At the r2SCAN-L level, tetragonal intermetallic ZrTiCu (P4/nmm, No. 129) shows a ΔE_f of -0.1 eV atom⁻¹.
According to DFT-PBEsol, rhombohedral ordered Ga0.6Al0.4Sb (R3m, No. 160) (remark: without LO-TO splitting) has a highest phonon wavenumber at q = 0 (without LO–TO splitting) of 323 1/cm.
According to DFT-r2SCAN, hexagonal Sc2GeTe (P63/mmc, No. 194) has an average volume per atom of 23 Å³ per atom.
At the DFT-PBEsol level, hexagonal lanthanum palladium silicide LaPdSi (P-6m2, No. 187) (+2.4% strain along [1-100], no Poisson relaxation) shows a near-Fermi-level density of states (DOS, window half-width ≈ 0.2 eV) of 0.830 states/eV per atom, an average Fermi velocity of 3.501 10⁵ m/s, a strain energy of 5.886 meV atom⁻¹ and a σ_uniaxial (tensile > 0) of 3.436 GPa.
At the SCAN+rVV10 level, ScAuO2 (R-3m) (+2% biaxial strain in the (0001) plane) shows a strain energy of 6.170 meV atom⁻¹ and an average in-plane stress (tensile positive) of 4.100 GPa.
At the DFT-HSE06 level, hexagonal In3N2As (P63mc, No. 186) (remark: doubtful: it includes the strain energy of another functional's geometry) shows a ΔE_f of 0.1 eV atom⁻¹.
According to CHGNet 0.3.0 (machine-learned potential), Ag3AlGa2O6 (C2/m) (+2% uniaxial strain along [001]) has an average volume per atom of 12 Å³ per atom.
According to DFT-HSE06, tetragonal intermetallic Ag3In (I4/mmm, No. 139) has an average volume per atom of 19 Å³ per atom. Experiment gives Ag3In (Pm-3m) a volume of 17.79 Å³/atom (diffraction).
According to rev-vdW-DF2, cubic yttrium boride YB6 (Pm-3m, No. 221) has a near-Fermi-level density of states (DOS, window half-width ≈ 0.2 eV) of 0.122 states/eV per atom.
According to PET-OMat-S (machine-learned potential), rhombohedral potassium lithium arsenide KLi2As (R3m, No. 160) has an average volume per atom of 26 Å³ per atom.
According to r2SCAN+D3(BJ)+SOC, orthorhombic BaZnTe2O7 (Ama2, No. 40) (-3% biaxial strain in (001), no Poisson relaxation) has a strain energy of 19.39 meV atom⁻¹ and an average in-plane stress (tensile positive) of -7.896 GPa.
According to HSE03, rhombohedral InAl4AsSb4 (R3m, No. 160) (uniaxial strain ε = +1.5% along [11-20]) has a theoretical minimum direct band gap of 0.312 eV.
At the PET-OMat-S+D3(BJ) (machine-learned potential) level, Sb2Se2Te (R3m) (-3% uniaxial strain along [0001]) shows a strain energy of 2.087 meV atom⁻¹ and a σ_uniaxial (tensile > 0) of -0.684 GPa.
At the DFT (LDA) level, cubic vanadium cobalt silicide VCoSi (F-43m, No. 216) ((001) biaxial strain, ε = +0.8%) shows a lowest optical phonon frequency at Γ (imaginary shown as negative) of 305.8 1/cm.
According to DFT (LDA), GeSi7 (P3m1) has a theoretical minimum direct band gap of 0.800 eV.
According to r2SCAN+rVV10, SnWMoTe6 (Cm) has a ΔE_f of 0.0 eV atom⁻¹.
At the r2SCAN-L level, VAl (Cmmm) shows an average volume per atom of 14 Å³ per atom.
According to r2SCAN0, Cd2Mg3STe4 (R3m) has a theoretical minimum direct band gap of 2.511 eV.
According to DFT-HSE06, tetragonal BeCN2 (I-4m2, No. 119) (external pressure of 10 GPa) has a theoretical bandgap of 4.8 eV.
At the DFT-r2SCAN level, tetragonal NaLiRaSnSe4 (I-4, No. 82) (uniaxial strain ε = +1.2% along [001]) shows a ⟨ε_⊥⟩ of -0.304 %.
According to DFT (LDA), Rb2HgTe (Fm-3m) has an electron effective mass of 0.36 m_0.
At the DFT-r2SCAN level, rhombohedral intermetallic CaZn2Al (R-3m, No. 166) (using the CaCu2Al cell parameters) shows a (ρλ)_ab of 10.28 10⁻¹⁶ Ω m² and an out-of-plane (c-axis) ρλ product of 15.59 10⁻¹⁶ Ω m².
At the PET-OMAD-S (machine-learned potential) level, rhombohedral copper aluminum silicide CuAl4Si (R-3m, No. 166) shows a shear modulus (VRH average) of 32.24 GPa, an E_VRH of 86.14 GPa, a C11 of 138.2 GPa, a C12 of 62.38 GPa, a C13 of 63.25 GPa and a C33 of 134.0 GPa.
According to DFT-PBEsol, trigonal strontium scandium hafnium oxide SrSc2HfO6 (P-3m1, No. 164) has a length of lattice vector a of 3.581 Å, a length of lattice vector c of 12.04 Å, a mass density of 5.614 g/cm^3 and a nearest-neighbor distance averaged over all atoms of 2.065 Å.
At the HLE17 level, monoclinic ordered W0.5Mo0.5Se2 (Cm, No. 8) shows a theoretical bandgap of 1.1 eV. In experiments on W0.5Mo0.5Se2 (monolayer, P63/mmc), the optical gap is 1.57 eV (monolayer, 300 K, photoluminescence).
According to DFT-r2SCAN, orthorhombic intermetallic Ti3WPd2 (Cmmm, No. 65) (external pressure of 1.5 GPa) has a distance from palladium to the furthest atom in its first coordination sphere of 3.208 Å and a (V − V_0)/V_0 of -0.825 %.
According to DFT-HSE06, tetragonal hafnium tungsten vanadium carbide HfW2VC4 (I4/mmm, No. 139) has a theoretical bandgap of 0.0 eV.
At the DFT-r2SCAN level, orthorhombic barium manganese oxide Ba2MnO3 (Immm, No. 71) (using the Sr2MnO3 cell parameters) (remark: without LO-TO splitting) shows a highest phonon wavenumber at q = 0 (without LO–TO splitting) of 557 1/cm.
At the HISS level, tetragonal intermetallic AgCu2 (I4/mcm, No. 140) shows a theoretical bandgap of 0.0 eV.
At the DFT-HSE06 level, orthorhombic intermetallic MoNb2Al9 (Fmmm, No. 69) shows a theoretical bandgap of 0.0 eV.
According to DFT-HSE06, tetragonal zirconium titanium tungsten silicide ZrTiW2Si2 (P4mm, No. 99) (remark: without LO-TO splitting) has a highest phonon wavenumber at q = 0 (without LO–TO splitting) of 406 1/cm.
According to DFT-HSE06, monoclinic intermetallic Mg2Pt (C2/c, No. 15) has a lowest optical phonon frequency at Γ (imaginary shown as negative) of 70.99 1/cm.